Computed values

We ran r²SCAN+U on trigonal O8Rb2V2Zr (No. 147) and found that its V/N is 19.1 Å^3/atom.

When tetragonal Ag4LaMg2 (No. 139) is calculated with r²SCAN, the V/N is 20.8 Å^3/atom.

When monoclinic F5Li2NbO (No. 8) is calculated with r²SCAN+rVV10, the V/N is 10.5 Å^3/atom.

When tetragonal N2ZnZr (No. 122) is calculated with r²SCAN, the V/N is 13.7 Å^3/atom.

We ran r²SCAN on tetragonal In2SeSi (No. 122) and found that its V/N is 28.9 Å^3/atom.

We ran r²SCAN on triclinic ordered Zr0.875Ti0.125O2 (No. 1) and found that its V/N is 11.3 Å^3/atom.

In the lab, SrCa(CO3)2 (Pmc21) shows a volume of 12.24 Å³/atom (diffraction). We ran r²SCAN+rVV10 on SrCa(CO3)2 (Pmc21) and found that its V/N is 12.1 Å^3/atom.

When La2Pt3Si (Pmm2) is calculated with r²SCAN+rVV10, the V/N is 22.1 Å^3/atom.

When orthorhombic O3Rb2Ti (No. 64) is calculated with HSE06, the V/N is 20.3 Å^3/atom.

We ran r²SCAN on hexagonal NiP2W (No. 194) and found that its V/N is 13.4 Å^3/atom.

When tetragonal In2Rh2Th (No. 129) is calculated with r²SCAN, the V/N is 21.4 Å^3/atom.

We ran r²SCANh on monoclinic AsIn8Mg16N32P7 (No. 8) and found that its V/N is 11.9 Å^3/atom.

We ran r²SCAN on hexagonal ordered ZrSb0.5P0.5 (No. 194) and found that its V/N is 21.3 Å^3/atom.

When ErAlGeO5 (Pbam) is calculated with HSE06, the V/N is 10.4 Å^3/atom.

Experiment gives OSr (Fm-3m) a volume of 14.99 Å³/atom (diffraction). When rock-salt OSr (No. 225) is calculated with r²SCAN+rVV10, the V/N is 17.0 Å^3/atom.

We ran r²SCAN on cubic ordered Hf0.5Zr0.5Re (No. 225) and found that its V/N is 17.6 Å^3/atom.

When tetragonal HfMgN2 (No. 141) is calculated with r²SCAN, the V/N is 11.2 Å^3/atom.

When Ag2MgGeS4 (Pc) is calculated with r²SCAN+rVV10, the V/N is 22.1 Å^3/atom.

When Ca3Fe2TiO8 (P21) is calculated with r²SCAN+U, the V/N is 12.0 Å^3/atom.

When monoclinic Hf6Mo11O48Pd (No. 8) is calculated with r²SCAN+rVV10, the V/N is 14.9 Å^3/atom.

When monoclinic Mg8NiO32Sc15 (No. 12) is calculated with PBE0, the V/N is 11.8 Å^3/atom.

When monoclinic Ca3PtSn3 (No. 12) is calculated with r²SCAN+rVV10, the V/N is 26.5 Å^3/atom.

We ran r²SCAN on Ta3Al (Cmcm) and found that its V/N is 17.3 Å^3/atom.

When Zr5Sb3S (P63/mcm) is calculated with r²SCAN, the V/N is 21.0 Å^3/atom.

When GaHf3N2 (P63/mmc) is calculated with r²SCAN+rVV10, the V/N is 14.0 Å^3/atom.

When rhombohedral Ni16P32S (No. 146) (no spin) is calculated with r²SCAN, the V/N is 13.6 Å^3/atom.

When rhombohedral Li4P2Sr (No. 166) is calculated with r²SCAN+rVV10, the V/N is 17.7 Å^3/atom.

We ran HSE06 on orthorhombic CaO7Ti3 (No. 62) and found that its V/N is 13.7 Å^3/atom.

We ran r²SCAN+U+rVV10 on Na2Ni3O5 (C2/m) and found that its V/N is 9.6 Å^3/atom.

As measured, B3CoW3 (Cmcm) has a volume of 10.24 Å³/atom (diffraction). When orthorhombic B3CoW3 (No. 63) is calculated with r²SCAN, the V/N is 10.2 Å^3/atom.

When trigonal Co2Mn (No. 164) is calculated with r²SCAN, the V/N is 11.8 Å^3/atom.

When orthorhombic Mo5Ta (No. 65) is calculated with r²SCAN, the V/N is 16.0 Å^3/atom.